Within Boltzmann equation in PET-MAD, on a structure that the potential relaxed and DFT didn't, tetragonal zinc beryllium sulfide ZnBeS2 (P-4m2) (temperature: 300) is found to have a mean lattice thermal conductivity at 300 K by the Boltzmann equation in a learned potential of 30.44 W/(m K), a lattice thermal conductivity in its best direction at 300 K by the Boltzmann equation in a learned potential of 34.69 W/(m K), a lattice thermal conductivity in its worst direction at 300 K by the Boltzmann equation in a learned potential of 21.93 W/(m K), a ratio of the best direction's lattice thermal conductivity to the worst's at 300 K by the Boltzmann equation in a learned potential of 1.58, a mean lattice thermal conductivity with one isotope of each element at 300 K by the Boltzmann equation in a learned potential of 33.65 W/(m K) and a mean width of the phonons, as a share of their frequency, at 300 K by the Boltzmann equation in a learned potential of 0.56 %.
Within Boltzmann equation in r²SCAN+rVV10, with Cs's mass set to 10, monoclinic Ag2Cs2Cu2TaTe8V (P21) (temperature: 300, mass of: Cs, mass: 10.0) is found to have a mean lattice thermal conductivity at 300 K by the Boltzmann equation in r2SCAN, with one element's mass changed of 0.68 W/(m K), a lattice thermal conductivity in its best direction at 300 K by the Boltzmann equation in r2SCAN, with one element's mass changed of 0.97 W/(m K), a lattice thermal conductivity in its worst direction at 300 K by the Boltzmann equation in r2SCAN, with one element's mass changed of 0.31 W/(m K), a ratio of the best direction's lattice thermal conductivity to the worst's at 300 K by the Boltzmann equation in r2SCAN, with one element's mass changed of 3.16, a mean lattice thermal conductivity with one isotope of each element at 300 K by the Boltzmann equation in r2SCAN, with one element's mass changed of 0.68 W/(m K) and a mean width of the phonons, as a share of their frequency, at 300 K by the Boltzmann equation in r2SCAN, with one element's mass changed of 2.96 %.
Within HSE06 hybrid DFT, rhombohedral strontium tin selenide SrSnSe2 (R-3m) is found to have a calculated band gap of 1.59 eV.
tetragonal aluminum titanium niobium oxide AlTiNbO6 (P42nm) was studied in r2SCAN meta-GGA, where its volume equals 10.3 Å³ per atom.
The (201) surface of Pb2SnGeTe4 (Cm) was studied in r2SCAN meta-GGA, where its surface energy equals 0.24 J/m².
Within r2SCAN meta-GGA, Li2PtAs (F-43m) is found to have a volume of 13.7 Å³ per atom.
Within r²SCAN+rVV10, rhombohedral AsGaSZn (R3m) is found to have a calculated least direct gap of 1.51 eV.
A (101) slab of orthorhombic intermetallic CoPt (Pmma) was studied in r2SCAN meta-GGA, where its surface energy equals 2.04 J/m².
Within a thermal average over PBEsol's bands (fitted to HSE06's, with spin-orbit coupling), rock-salt strontium telluride (Fm-3m) (carriers: holes) is found to have a holes' conductivity mass on HSE06's bands of 0.541 mₑ.
cubic AsSc8Se7 (Fm-3m) was studied in linear response in r²SCAN, where its electron-phonon coupling λ equals 0.55.
n = 2 Ruddlesden–Popper O7Sr3Ti2 was studied in r2SCAN meta-GGA, where its static dielectric constant equals 131.1. When it is measured, the static permittivity is 58 (ceramic, microwave frequency).
trigonal Ge4Te5Zn (P3m1) (carriers: electrons) was studied in PBEsol, with HSE06's band energies (remark: not converged), where its electron mobility from full matrix elements, along the best axis equals 270 cm²/(V s) and its electron mobility in the basal plane, where the crystal is tetragonal, trigonal or hexagonal equals 270 cm²/(V s).
tetragonal ordered In0.25Al0.75As (I-42m) (temperature: 300) was studied in Boltzmann equation in r²SCAN+rVV10, where its mean lattice thermal conductivity in r2SCAN with dispersion forces at 300 K equals 27.9 W/(m K), its lattice thermal conductivity in its worst direction at 300 K by the Boltzmann equation in r2SCAN equals 24.90 W/(m K), its ratio of the best direction's lattice thermal conductivity to the worst's at 300 K by the Boltzmann equation in r2SCAN equals 1.18, its mean width of the phonons, as a share of their frequency, at 300 K by the Boltzmann equation in r2SCAN equals 0.35 % and its share of the lattice thermal conductivity that is tunnelling between modes at 300 K by the Boltzmann equation in r2SCAN equals 0.33 %.
Within r2SCAN meta-GGA, cubic intermetallic Sc2IrAl (F-43m) is found to have a magnetic moment of 0.00 μB per atom.
Within r2SCAN meta-GGA, orthorhombic Ag2GeO3 (silver metagermanate) (P212121) is found to have a formation energy of -0.98 eV per atom.
rhombohedral magnesium manganese oxide Mg4MnO5 (R-3m) was studied in r²SCAN+U, where its bulk modulus equals 165 GPa.
Within HSE06 hybrid DFT, monoclinic CsTaO3 (cesium tantalate) (C2/m) is found to have a lattice thermal conductivity along a at 300 K by the Boltzmann equation in HSE06 of 1.27 W/(m K), a lattice thermal conductivity along b at 300 K by the Boltzmann equation in HSE06 of 1.53 W/(m K), a lattice thermal conductivity along c at 300 K by the Boltzmann equation in HSE06 of 0.77 W/(m K), a free path beyond which half of the heat is carried at 300 K by the Boltzmann equation in HSE06 of 5.6 nm, a mean lattice thermal conductivity with one isotope of each element at 300 K by the Boltzmann equation in HSE06 of 1.19 W/(m K) and a share of the heat-carrying phonons' scattering that is by four-phonon collisions at 300 K by the Boltzmann equation in HSE06 of 9.9 %.
AgCdZnInS4 (I-4) (temperature: 300) was studied in Boltzmann equation in PET-MAD, on a structure that the potential relaxed and DFT didn't, where its mean lattice thermal conductivity at 300 K by the Boltzmann equation in a learned potential equals 1.68 W/(m K), its lattice thermal conductivity in its best direction at 300 K by the Boltzmann equation in a learned potential equals 1.80 W/(m K), its lattice thermal conductivity in its worst direction at 300 K by the Boltzmann equation in a learned potential equals 1.45 W/(m K), its ratio of the best direction's lattice thermal conductivity to the worst's at 300 K by the Boltzmann equation in a learned potential equals 1.24, its mean lattice thermal conductivity with one isotope of each element at 300 K by the Boltzmann equation in a learned potential equals 1.69 W/(m K) and its mean width of the phonons, as a share of their frequency, at 300 K by the Boltzmann equation in a learned potential equals 2.41 %.
A (010) slab of orthorhombic strontium niobium oxide SrNbO3 (Imma) was studied in r2SCAN meta-GGA, where its surface energy equals 1.32 J/m².
tetragonal intermetallic Sc4MgHfOs4 (P4/mmm) was studied in r2SCAN meta-GGA, where its magnetic moment equals 0.00 μB per atom.
Within r2SCAN meta-GGA, MgHfZrN3 (Imm2) is found to have a width of the clear window above the lowest plasmon of 0.77 eV, a width of the hyperbolic range of photon energy of 0.76 eV, a chroma C* of 27, a lightness L* of 56, a redness a* of 21 and a yellowness b* of 17.
Within derived from AMSET without the carriers' screening of phonons (r²SCAN's bands fitted to HSE06's, with spin-orbit coupling), and from the phonons' Boltzmann equation (r²SCAN+rVV10), tetragonal ordered Mg0.2Cd0.8Te (I-4m2) is found to have a peak figure of merit with electrons at 600 K for the lattice scaled from 300 K of 0.16.
La2BeO4 (Pnma) was studied in r2SCAN meta-GGA, where its density equals 5.45 g/cm³, its energy above competing phases equals 20 meV/atom and its cohesive energy equals 6.75 eV/atom.
Within r2SCAN meta-GGA, tetragonal F14MgSiXe4 (I4) is found to have an electronic permittivity by r2SCAN of 2.37.
Within r2SCAN meta-GGA, CaLa4N4 (I4/m) is found to have a shear modulus of 49 GPa and a Young's modulus of 123 GPa.
tetragonal ZrGeO4 (zirconium germanate) (I41/a) (temperature: 300, grain: 20) was studied in Boltzmann equation in PET-MAD, on a structure that the potential relaxed and DFT didn't, where its mean lattice thermal conductivity in grains of 20 nm at 300 K by the Boltzmann equation in a learned potential equals 5.67 W/(m K).
Within HSE06 hybrid DFT, dolomite-type B2BaO6Sn is found to have a calculated band gap of 5.73 eV.
6H-gallium phosphide (P63mc) was studied in r2SCAN meta-GGA, where its formation energy equals -0.52 eV per atom. Experiment gives GaP (F-43m) a formation enthalpy of -103.2 kJ/mol (298 K, tin solution calorimetry).
Within linear response in r²SCAN, trigonal lithium magnesium boride LiMg6B2 (P3m1) (spin-orbit: if heavy) is found to have an electron-phonon coupling λ in r2SCAN, with any correction for spin-orbit coupling of 0.32.
monoclinic Ga19P7Se13 (Cm) was studied in r²SCAN+rVV10, where its calculated least direct gap equals 1.24 eV.
Within r²SCAN, for the best-conducting or the mean polarisation, rhombohedral zinc scandium hafnium nitride ZnSc8Hf7N16 (R-3m) is found to have an energy of the lowest plasmon for the best-conducting or the mean polarisation of 2.20 eV.
Within r2SCAN meta-GGA, rhombohedral zirconium aluminum oxide Zr6AlO (R-3) is found to have a volume of 19.8 Å³ per atom.